At the SevenNet-0 (machine-learned potential) level, TaN (space group P-62m, #189) (-1% isotropic strain within the (0001) plane) shows a mean atomic volume of 11.4 Å^3/atom. In the lab, unstrained TaN (P-62m) shows a volume of 11.34 Å³/atom (diffraction).

At the Stillinger-Weber (force field) level, wurtzite CdSe (space group P6<sub>3</sub>mc, #186) (under uniaxial strain of +2% in the [0001] direction) shows a mean atomic volume of 28.0 Å^3/atom. Measurements on unstrained CdSe (P63mc) find a volume of 28.05 Å³/atom (diffraction).

At the DFT-PBEsol level, AgCl (space group I41/amd) shows a mean atomic volume of 23.4 Å^3/atom. Experiment gives AgCl (Fm-3m) a volume of 21.33 Å³/atom (diffraction).

At the MACE-MPA-0 (machine-learned potential) level, Rb<sub>2</sub>WTlF<sub>6</sub> (space group Fm-3m, #225) shows a mean atomic volume of 22.1 Å^3/atom.

At the DFT-PBE level, CuCo4Ni3 (space group P-4m2) shows a mean atomic volume of 11.0 Å^3/atom.

According to DFT-PBEsol, Ba<sub>2</sub>SrTi<sub>3</sub>O<sub>9</sub> (space group Cmmm, #65) (under 5 GPa pressure) has a mean atomic volume of 12.0 Å^3/atom.

According to WC, Ga<sub>2</sub>AlAsSb<sub>2</sub> (space group P3m1, #156) (+0.5% isotropic strain within the (0001) plane) has a mean atomic volume of 27.1 Å^3/atom.

According to GFN1-xTB (tight binding), Al<sub>3</sub>P<sub>2</sub>As (space group C222, #21) (+2.4% isotropic strain within the (001) plane) has a mean atomic volume of 21.9 Å^3/atom.

According to DFT-PBE, In3GaAs2Sb2 (space group P-4m2) (+0.75% biaxial strain in the (001) plane) has a mean atomic volume of 31.6 Å^3/atom.

At the SevenNet-0 (machine-learned potential) level, ordered Sn<sub>0.25</sub>Ge<sub>0.75</sub>O<sub>2</sub> (space group C2/m, #12) (-1% isotropic strain within the (001) plane) shows a mean atomic volume of 10.3 Å^3/atom.

According to DFT-PBEsol, ordered In<sub>0.5</sub>Ga<sub>0.5</sub>P<sub>0.5</sub>Sb<sub>0.5</sub> (space group Pmm2, #25) has a mean atomic volume of 27.3 Å^3/atom.

At the PBE+D3(BJ) level, HfSSe (space group R3m, #160) shows a mean atomic volume of 22.6 Å^3/atom.

According to PET-OMAD-S (machine-learned potential), Ta<sub>2</sub>NbWCo<sub>12</sub> (space group I4/mmm, #139) (+0.8% isotropic strain within the (001) plane) has a mean atomic volume of 11.5 Å^3/atom.

At the DFT-r2SCAN level, Si<sub>2</sub>CGe (space group P-4m2, #115) shows a mean atomic volume of 15.2 Å^3/atom.

According to DFT-PBEsol, ordered Mg<sub>0.5</sub>Zn<sub>0.5</sub>Se (space group R-3m, #166) has a mean atomic volume of 19.3 Å^3/atom.

At the SevenNet-l3i5 (machine-learned potential) level, beta-Si<sub>3</sub>N<sub>4</sub> shows a mean atomic volume of 10.6 Å^3/atom. When it is measured, the volume is 10.39 Å³/atom (150 K, diffraction).